Q: What does r2SCAN give for the (011) surface of Li4Ba3Bi4 in Immm?
A: The surface energy γ is 0.5 J/m^2.

Task: estimate the r²SCAN+rVV10 result for ZnMgTeSe in R3m.
Answer: modulus of elasticity in shear 20 GPa and Young's modulus of elasticity 53 GPa

Q: What does r2SCAN give for Pd₅Mg₂Y in I4/mmm?
A: The bulk modulus K is 120 GPa.

Q: What does r2SCAN give for the (010) IrSbS surface in Pca2₁?
A: The surface energy γ is 0.9 J/m^2.

Q: What does HSE06 give for Ga₂Ag₂Se₃S in C2?
A: The E_f is -0.6 eV per atom.

Task: estimate the r2SCAN result for Sc4Mg3Zn in P4/mmm (remark: the magnetic order is undecided).
Answer: maximum local magnetic moment 0.23 μ_B, saturation magnetisation μ_0M_s 0.00 T, spin polarization ratio at the Fermi energy (absolute value) 0.00 % and energy by which FM order is favored over the best competing order -3 meV per magnetic atom

Q: What does r²SCAN+rVV10 give for the (001) surface of Bi3GeS6 in Cmc21?
A: The surface energy γ is 0.3 J/m^2.

Q: What does AMSET without the carriers' screening of phonons (r²SCAN's bands fitted to HSE06's, with spin-orbit coupling) give for chalcopyrite cadmium germanium phosphide?
A: The S (AMSET, n_e = 10¹⁹ cm⁻³, T = 900 K) is -476 μV/K and the polar optical phonon scattering rate of electrons in the pure crystal at 900 K is 57.2 per ps.

Task: estimate the r2SCAN result for AgPdHf₄ in P4/mmm.
Answer: modulus of elasticity in shear 51 GPa and Young's modulus of elasticity 134 GPa

Q: What does r²SCAN with the coupling to phonons give for V₂SiC in P6₃/mmc?
A: The r2SCAN Sommerfeld coefficient is 5.70 mJ/(mol K²).

Task: estimate the r2SCAN result for AlPtHf in P6̄2m.
Answer: volume per atom 17 Å3/atom

Task: estimate the r2SCAN result for the (100) surface of BaTa2O6 in Pbam.
Answer: VBM depth below vacuum 6.1 eV

Q: What does r2SCAN give for the (211) AlY₂Ge₃ surface in Pnma?
A: The surface energy γ is 0.9 J/m^2.

Task: estimate the r2SCAN result for AlPt₄La₂Si₃ in P4̄m2.
Answer: photon-energy span of the hyperbolic band 0.00 eV, chroma in the L*a*b* color space 7, CIE 1976 lightness (L*) 70.9, a* (redness/greenness) 7, b* (yellowness/blueness) 0.0 and lowest principal plasma energy 2.20 eV

Task: estimate the r2SCAN result for BeCdSn2P4 in I-4.
Answer: E_f -0.2 eV per atom

Task: estimate the r2SCAN result for alpha-magnesium bismuthide in P3̄m1.
Answer: volume per atom 28 Å3/atom

Q: What does DD-RSH-CAM with spin-orbit coupling give for Ca4ZnO5 in I4?
A: The calculated difference between the lowest direct and fundamental band gaps (E_dir − E_g) in DD-RSH-CAM is 0.01 eV.

Q: What does r²SCAN+D4 give for 1T-hafnium ditelluride in P3̄m1?
A: The signed spin polarisation of the current (majority +, minority −) is 0.00 %, the root-mean-square Fermi speed ⟨v_F²⟩^(1/2) is 3.23 10⁵ m/s, the plasma frequency ω_p along a is 1.08 eV, the Drude plasma frequency for E ∥ b is 1.08 eV, the ω_p,c is 0.38 eV and the minimum plasma frequency over all directions is 0.38 eV.

Task: estimate the HSE06 result for ZnCa₂AsN in P2₁/m.
Answer: calculated E_gap 1.5 eV

Q: What does anisotropic Eliashberg theory in r²SCAN give for Mg₆Li in P6₃/m (spin-orbit: if heavy)?
A: The anisotropic Eliashberg Tc with the r2SCAN functional (incl. SOC correction, if any) is 0.0 K.

Q: What does anisotropic Eliashberg theory in r²SCAN give for Rh₉Y₂B₆ in P6/mmm?
A: The anisotropic Eliashberg Tc with the r2SCAN functional (incl. SOC correction, if any) is 0.0 K.

Task: estimate the r2SCAN result for Ag₃Mg in I4/mmm.
Answer: volume per atom 17 Å3/atom
As measured, Ag3Mg (Pm-3m) has a volume of 17.34 Å³/atom (diffraction).

Q: What does r²SCAN+rVV10 give for copper tantalum selenide in I4̄2m?
A: The calculated E_gap is 0.6 eV.
As measured, Cu3TaSe4 (P-43m) has a band gap of 2.36 eV (powder, optical measurement).

Q: What does AMSET (on r²SCAN's bands) give for BiSbS3 in Pnma?
A: The μ_e in the photodiode is 47.5 cm²/(V s) and the hole drift mobility in the photodiode is 6.6 cm²/(V s).

Q: What does r2SCAN give for the (112̄0) CBTSe surface in P3₁21 (remark: may be polar)?
A: The surface energy γ is 0.5 J/m^2.

Q: What does r²SCAN+rVV10 give for ZrSn2Se4 in Pbam?
A: The mass per unit volume is 5.37 g/cm³, the formation energy with respect to competing phases is 38 meV per atom and the crystal binding energy relative to isolated atoms is 4.30 eV per atom.

Task: estimate the r2SCAN result for the (112̄0) La₅Si₃O₁₃ surface in P6₃/m.
Answer: surface energy γ 0.8 J/m^2

Q: What does r2SCAN give for ScAlCO in P63mc (temperature: 300, carriers: holes, doping: 19)?
A: The hole mobility μ_h at 300 K along the second-highest-mobility axis (AMSET) is 121 cm²/(V s), the Fröhlich scattering fraction for holes in the impurity-free crystal at 300 K is 82 %, the polar optical phonon scattering rate of holes in the pure crystal at 300 K is 18.2 per ps, the AMSET-calculated mobility at 300 K for a hole concentration of 10¹⁹ cm⁻³ is 69 cm²/(V s), the AMSET electrical conductivity at 300 K for a hole concentration of 10¹⁹ cm⁻³ is 110 S/cm and the p-type PF_max (AMSET, best axis, 300 K) is 37.3 μW/(cm K²).

Q: What does Boltzmann equation in r²SCAN give for NiMgGe₂O₆ in R3 (temperature: 300, grain: 50)?
A: The mean fractional phonon linewidth at T = 300 K from r²SCAN Boltzmann transport calculations is 1.22 % and the off-diagonal share of the lattice thermal conductivity at 300 K from r2SCAN Boltzmann transport is 1.88 %.

Q: What does r²SCAN+rVV10 give for Ge₅Te₆ in Pm (temperature: 300) (remark: without scattering by electrons; metallic, and in good metals electrons carry most of the heat; the lattice part leaves out scattering by electrons, so may be too high)?
A: The LTC in the direction of easiest heat flow at 300 K from the phonon Boltzmann equation at the r2SCAN level is 1.86 W/m-K, the r2SCAN-BTE orientationally averaged lattice thermal conductivity at 300 K in the isotopically pure limit is 1.18 W/m-K, the lattice thermal conductivity along the a axis at 300 K from the Boltzmann transport equation with r2SCAN is 1.27 W/m-K, the r2SCAN lattice thermal conductivity κ_L in the b direction at 300 K from the phonon Boltzmann equation is 1.86 W/m-K and the lattice thermal conductivity along the c axis at 300 K (BTE, r2SCAN) is 0.35 W/m-K.

Q: What does HSE06 give for magnesium metaborate in C2/c?
A: The calculated E_g (direct) is 9.05 eV.

Q: What does r²SCAN+rVV10 give for Sn₃Ca₂O₈ in C2/m (no spin)?
A: The calculated E_g (direct) is 3.55 eV.